DFT results

Compound  Symmetry  Case  Theory  Remark  Result  measured
Ga7P2As3Sb2  P1  -  HSE06  -  computed maximum bandgap in the neighbourhood of the Fermi energy 0.950 eV; computed energy of the lowest unoccupied state relative to the highest occupied state 0.950 eV  -
tetragonal Zn2TiO4  -  -  DD-RSH-CAM  -  computed maximum bandgap in the neighbourhood of the Fermi energy 5.763 eV; computed energy of the lowest unoccupied state relative to the highest occupied state 5.763 eV  Zn2TiO4 (cubic inverse spinel, Fd-3m): optical gap = 3.44 eV (direct Tauc plot, phase assigned within multiphase powder, diffuse reflectance Tauc plot)
ordered Mg0.375Cd0.5Zn0.125O  Pmm2  neutral missing cadmium atom (site 2 of 3), 32-site supercell  AM05  doubtful: the moment doesn't fit the electron count, so bands are partly filled on this k-mesh  computed maximum bandgap in the neighbourhood of the Fermi energy 0.840 eV; computed energy of the lowest unoccupied state relative to the highest occupied state 0.000 eV  -
Pb4GeTe5  C2/m  -  HSE06  -  computed maximum bandgap in the neighbourhood of the Fermi energy 1.046 eV; computed energy of the lowest unoccupied state relative to the highest occupied state 1.046 eV  -
Pb7SeTe6  I4/mmm  -  GGA-PBEsol  -  computed maximum bandgap in the neighbourhood of the Fermi energy 0.415 eV; computed energy of the lowest unoccupied state relative to the highest occupied state 0.415 eV  -
BaTiNiP2  I-4m2  substitutional zinc impurity at the nickel site, sublattice concentration 1/5  HSEsol  -  computed maximum bandgap in the neighbourhood of the Fermi energy 0.450 eV  -
K2Zn3O4  C2/c  neutral hydrogen in an interstitial position, 36-site supercell  r²SCAN  -  computed maximum bandgap in the neighbourhood of the Fermi energy 1.883 eV; computed energy of the lowest unoccupied state relative to the highest occupied state 0.000 eV  -
Ag2ZnSiTe4  I-4  -  LDA  -  computed maximum bandgap in the neighbourhood of the Fermi energy 0.578 eV; computed energy of the lowest unoccupied state relative to the highest occupied state 0.578 eV  -
InGaAlP3  Pm  substitutional lead impurity at the gallium site (site 1 of 2), sublattice concentration 1/4  MS1  doubtful  computed maximum bandgap in the neighbourhood of the Fermi energy 0.539 eV  -
Cu2SiS3  Cmc21  substitutional antimony impurity at the copper site, sublattice concentration 1/12  HSE06  -  computed maximum bandgap in the neighbourhood of the Fermi energy 1.298 eV; computed energy of the lowest unoccupied state relative to the highest occupied state 1.298 eV  undoped Cu2SiS3 (Cc): band gap = 2.56 eV (powder)
Ba2ZrPdO6  Fm-3m  substitutional vanadium impurity at the zirconium site, sublattice concentration 1/4  HSE06  -  computed maximum bandgap in the neighbourhood of the Fermi energy 0.826 eV; computed energy of the lowest unoccupied state relative to the highest occupied state 0.000 eV  -
K3TaNb2O9  Pm  S substituting for O (site 3 of 9), 1 in 18  HSE06  -  computed maximum bandgap in the neighbourhood of the Fermi energy 2.274 eV; computed energy of the lowest unoccupied state relative to the highest occupied state 2.274 eV  -
Na5Co2S4Br  I4mm  neutral missing sodium atom (14-fold site), 36-site supercell  r²SCAN  -  computed maximum bandgap in the neighbourhood of the Fermi energy 1.398 eV; computed energy of the lowest unoccupied state relative to the highest occupied state 0.000 eV  -
ordered Cs0.5Rb0.5MgBi  P4mm  neutral rubidium-on-cesium antisite, 48-site supercell  MS0  -  computed maximum bandgap in the neighbourhood of the Fermi energy 0.617 eV; computed energy of the lowest unoccupied state relative to the highest occupied state 0.617 eV  -
Li2O  Fm-3m  -  DD-r²SCANH  -  computed maximum bandgap in the neighbourhood of the Fermi energy 8.828 eV; computed energy of the lowest unoccupied state relative to the highest occupied state 8.828 eV  band gap = 8.0 eV
Li2CdGeO4  Pmn21  Hg substituting for Cd, 1 in 4  AM05  -  computed maximum bandgap in the neighbourhood of the Fermi energy 1.962 eV; computed energy of the lowest unoccupied state relative to the highest occupied state 1.962 eV  -
Na2SrThTe4  P2/m  substitutional sulfur impurity at the tellurium site (next to 3 Na, 1 Sr and 2 Th), sublattice concentration 1/16  HSE06  -  computed maximum bandgap in the neighbourhood of the Fermi energy 1.946 eV; computed energy of the lowest unoccupied state relative to the highest occupied state 1.946 eV  -
NaCuHf2Se5  P21/m  substitutional magnesium impurity at the copper site, sublattice concentration 1/4  TM  -  computed maximum bandgap in the neighbourhood of the Fermi energy 0.730 eV; computed energy of the lowest unoccupied state relative to the highest occupied state 0.000 eV  -
ordered Mg0.25Cd0.75Se0.5Te0.5  Amm2  -  DD-RSH-CAM  -  computed maximum bandgap in the neighbourhood of the Fermi energy 2.029 eV; computed energy of the lowest unoccupied state relative to the highest occupied state 2.029 eV  -
ordered WSe0.5Te1.5  -  substitutional chlorine impurity at the tellurium site (site 1 of 3) in a sheet, sublattice concentration 1/18  r²SCAN+rVV10  -  computed maximum bandgap in the neighbourhood of the Fermi energy 1.044 eV; computed energy of the lowest unoccupied state relative to the highest occupied state 0.000 eV  -
LiCd2GaS4  I-42m  neutral Cd vacancy, 32-atom cell  GAM  -  computed maximum bandgap in the neighbourhood of the Fermi energy 1.931 eV; computed energy of the lowest unoccupied state relative to the highest occupied state 0.000 eV  -
Al4PAs2Sb  I-42m  Sn substituting for Al, 1 in 16  HSE06  -  computed maximum bandgap in the neighbourhood of the Fermi energy 1.368 eV; computed energy of the lowest unoccupied state relative to the highest occupied state 0.000 eV  -
In5GaSe4S2  P3m1  -  M11  -  computed maximum bandgap in the neighbourhood of the Fermi energy 5.405 eV; computed energy of the lowest unoccupied state relative to the highest occupied state 5.405 eV  -
BeTe  F-43m  substitutional sulfur impurity at the tellurium site, x_S = 6.25%  GGA-PBEsol  -  computed maximum bandgap in the neighbourhood of the Fermi energy 1.772 eV; computed energy of the lowest unoccupied state relative to the highest occupied state 1.772 eV  undoped BeTe (F-43m): band gap = 2.8 eV (indirect)